r2SCAN+rVV10 run on Mg₇Br₁₂ (R3̄) finished: CB to CB+1 separation ΔE at the CBM k-point = 0.37 eV, closest approach in energy of the top valence band to the next lower band around the VBM = 2.14 eV, effective hole mass mh* along the direction of smallest mass = 2.55 m₀, highest hole effective mass in any crystal direction = 8.90 m₀, splitting between the spin-up and spin-down valence band maxima = 0.00 eV, splitting between the top two valence bands at the VBM = 2.40 eV
RPA, on RPBE's structures run on (010) Mg₂Rh₂Hg surface (Cmcm), sites: 2 (remark: relaxed again to a volume 8% larger than its try's) finished: adsorption energy of CO in the random phase approximation = -0.05 eV
HSE06 run on Ba₃Tl₂P₄ (C2/c) finished: calculated direct band gap = 1.26 eV, calculated band gap with SOC = 1.25 eV
r2SCAN+rVV10 run on RbGd2AlTa2O10 (P21/c) finished: G = 53 GPa, Young's modulus (Y) = 136 GPa
r2SCAN run on Y₃NiPd (C2/m) finished: bulk modulus B = 66 GPa
HSE06 run on delafossite YCuO₂ (R3̄m) finished: calculated band gap = 3.92 eV; vs experiment: YCuO2 (phase not stated): optical gap 3.5 eV
r2SCAN+rVV10 run on Rb₄Zr₅O₁₂ (R3̄) finished: magnetic moment = 0.00 μB/atom
HSE06 run on Cd2ZnSe3 (Cmc21) finished: calculated band gap = 1.75 eV; vs experiment: Cd2ZnSe3 (alloy, P63mc): band gap 1.99 eV (295 K, photoluminescence)